Calculations on δ-AuSn (P63/mmc) (-2.4% biaxial strain in the (0001) plane) with vdW-DF yield a volume of 25.6 Å³ per atom. Experiment gives unstrained AuSn (P63/mmc) a volume of 22.35 Å³/atom (diffraction).
Calculations on tetragonal CaIrSn (P4/nmm) (at 6 GPa) with AM05 yield a volume of 21.0 Å³ per atom.
Calculations on Pb2ZnSeS2 (C2/c) with PBEsol yield a volume of 23.4 Å³ per atom.
Calculations on RbCdSbBr3Cl3 (P1) with r2SCAN yield a volume of 35.3 Å³ per atom.
With HSE06, we obtain for CuGaI4 (I-4) a volume of 40.4 Å³ per atom. Measurements on CuGaI4 (I-4) find a volume of 35.91 Å³/atom (diffraction).
Calculations on hexagonal CdO3Zn2 (P6_3mc) with PBEsol yield a volume of 13.1 Å³ per atom.
With PBEsol, we obtain for tetragonal In2NiPdZn2Zr2 (P-4m2) a volume of 16.7 Å³ per atom.
With r2SCAN+SOC, we obtain for tetragonal IrPdTi6 (I4/mmm) a volume of 16.0 Å³ per atom.
With SevenNet-l3i5 (machine-learned potential), we obtain for hexagonal close-packed titanium a volume of 17.4 Å³ per atom. Measurements on Ti (P63/mmc) find a volume of 17.66 Å³/atom (diffraction).
With r2SCAN, we obtain for orthorhombic Cu8In2NiPd (Immm) a volume of 13.3 Å³ per atom.
With MACE-MPA-0 (machine-learned potential), we obtain for Sc3InO6 (R-3) a volume of 12.6 Å³ per atom.
Calculations on TaNb2W3 (Amm2) with r2SCAN+SOC yield a volume of 16.8 Å³ per atom.
With OFR2, we obtain for orthorhombic InN2Sc (Pmmn) (-1% uniaxial strain along [001]) a volume of 11.9 Å³ per atom.
With mBEEF, we obtain for PdNiSn4 (P4/mmm) a volume of 21.1 Å³ per atom.
Calculations on tetragonal BiLa2O2PPd2 (P4mm) with PBEsol yield a volume of 19.1 Å³ per atom.
Calculations on LaYTa2O8 (C2) with SG4 yield a volume of 12.8 Å³ per atom.
With r2SCAN, we obtain for tetragonal AgCl7Cs2 (I4/mmm) (+1.6% uniaxial strain along [001]) a volume of 31.6 Å³ per atom.
With SevenNet-l3i5 (machine-learned potential), we obtain for tetragonal B2Ru2Y (I4/mmm) a volume of 14.2 Å³ per atom.
With rVV10, we obtain for orthorhombic GaInO3 (Cmc2_1) a volume of 12.9 Å³ per atom. Experimentally, GaInO3 (P63/mmc) has a volume of 11.42 Å³/atom (diffraction).
With PBEsol, we obtain for cubic InLa7 (Fm-3m) a volume of 31.6 Å³ per atom.
With PBEsol, we obtain for monoclinic bismuth sodium titanate (NaBiTi2O6) (C2/m) a volume of 15.2 Å³ per atom.
Calculations on monoclinic KLi4Nb2S8Tl (Pm) with PET-MAD-S 1.6 (machine-learned potential) yield a volume of 27.4 Å³ per atom.
Calculations on tetragonal Au3PdZn4 (P4/mmm) with HISS yield a volume of 15.3 Å³ per atom.
Calculations on monoclinic I2NbSe2 (C2/m) with LDA yield a volume of 28.2 Å³ per atom.